Simulation summary

| Formula | Symmetry | Case | Theory | Remark | Result | lab value |
|---|---|---|---|---|---|---|
| Cu3 S4 Sb1 | I-43m | on the lattice of Na3SbS4 | AM05 | - | electronic density of states near the Fermi level (within about 0.2 eV) 0.720 states/eV per atom | - |
| Hg1 Pb1 S2 | R3m | at 6 GPa | SCAN | - | computed lowest direct bandgap 1.199 eV | - |
| brownmillerite Sr2In2O5 | Ima2 | - | optB88-vdW | doubtful | directionally averaged hole effective mass (harmonic mean) 0.788 m0 | - |
| rubidium aluminate | Fd-3m | +1.5% biaxial strain in the (110) plane | GGA-PBE | - | ⟨σ∥⟩ (tension positive) 2.731 GPa | - |
| Al2 Cu1 Rh1 | P4/mmm | - | SevenNet-0 (machine-learned potential) | doubtful: it relaxed to a cell whose proportions differ from the given one's by over 8% | lowest q = 0 optical phonon frequency ν_opt (minus sign if imaginary) 97.41 cm^-1 | - |
| As4 Mg2 Si1 Sn1 | I-4 | -2% biaxial strain in the (110) plane | HSE | - | computed band gap 1.91 eV | - |
| B1 F5 Fe1 | P4/n | - | PBE+U | - | average volume per atom 12.4 Å³/atom | - |
| Co1 Ni1 O2 | R-3m | -1.2% biaxial strain in the (11-20) plane | rigid-ion Morse (force field) | - | average volume per atom 9.2 Å³/atom | - |
| C1 O4 Sn1 | Cc | - | PBE0@PBE | - | computed band gap 4.83 eV | - |
| tin nitride | I-43d | - | GGA-PBEsol | - | bulk modulus B0 76 GPa | Sn3N4 (γ, spinel, Fd-3m): bulk modulus 149 GPa (equation of state) |
| CdMg | Pm-3m | - | GGA-PBE | - | average volume per atom 21.6 Å³/atom | CdMg (Pmma): volume 21.31 Å³/atom (diffraction) |
| In1 N8 Sc6 Y1 | C2/m | - | GGA-PBE | - | directionally averaged hole effective mass (harmonic mean) 0.385 m0 | - |
| barium indium niobate | P4/mmm | +1% biaxial strain in the (001) plane | SevenNet-l3i5 (machine-learned potential) | without LO-TO splitting | highest-frequency Γ mode without LO–TO splitting 726 cm^-1 | - |
| V2O5 | I4/mmm | - | GGA-PBE | - | density 2.763 g/cm^3; nearest-neighbor distance averaged over all atoms 1.792 Å; a 4.980 Å; cell parameter along the c axis 8.814 Å; avg. NN distance at the V site (5 neighbors) 1.805 Å | V2O5 (rhombic, Pmmn): density 3.357 g/cm³ (291 K) |
| C2 Ta1 Ti1 | P-6m2 | at 3 GPa | PET-OMAD-S (machine-learned potential) | - | average volume per atom 10.3 Å³/atom | - |
| As2 Bi1 Cd3 P1 | P-6m2 | - | MACE-MPA-0 (machine-learned potential) | - | Hill-averaged shear modulus GH 6.40 GPa; Hill Young's modulus EH 18.18 GPa; elastic stiffness constant C11 51.29 GPa; elastic stiffness constant C12 42.83 GPa; elastic stiffness constant C13 16.20 GPa; elastic stiffness constant C33 90.35 GPa | - |